Task: estimate the GGA-PBEsol result for SrGa2S4 [I422].
Answer: mean electron mass 0.41 m_e

Task: estimate the r2SCAN+SOC result for hexagonal Ga1 Ru1 Y1 [P-6m2, hexagonal].
Answer: volume 19.5 Å³/atom

Q: What does r2SCAN0 give for orthorhombic Ca1 O3 Sn1 [Cmcm, orthorhombic] (uniaxial strain ε = -2% along [100])?
A: The calculated smallest direct gap is 5.719 eV.

Task: estimate the SevenNet-0 (machine-learned potential) result for orthorhombic Ge1 Hf1 O4 [Cmmm, orthorhombic].
Answer: lowest optical phonon at the zone centre (negative if imaginary) 133.3 cm⁻¹

Q: What does r²SCAN give for tetragonal Au1 Ge1 Sr1 Zn2 [I4mm, tetragonal]?
A: The resistivity from phonons at 300 K (in the basal plane) is 17.83 μΩ cm, the resistivity from phonons at 300 K (along c) is 10.19 μΩ cm, the electron-phonon coupling constant λ is 0.366 and the electrons' mean free path at 300 K is 11.32 nm.

Task: estimate the HSE result for AgIn2S3I [Cm].
Answer: calculated band gap 1.79 eV

Task: estimate the r²SCAN result for orthorhombic Mo1 O8 Ta2 [Cmm2, orthorhombic].
Answer: energy of formation -2.69 eV/atom

Task: estimate the r²SCAN result for monoclinic Mo1 O4 Zn1 [P2/c, monoclinic] (biaxial ε$_{∥}$ = -3%, (100) plane) (remark: without LO-TO splitting).
Answer: top optical phonon 886 cm-1
Measurements on unstrained Mo1 O4 Zn1 (P2/c) find a highest zone-centre phonon of 878 cm⁻¹ (powder, FT-Raman).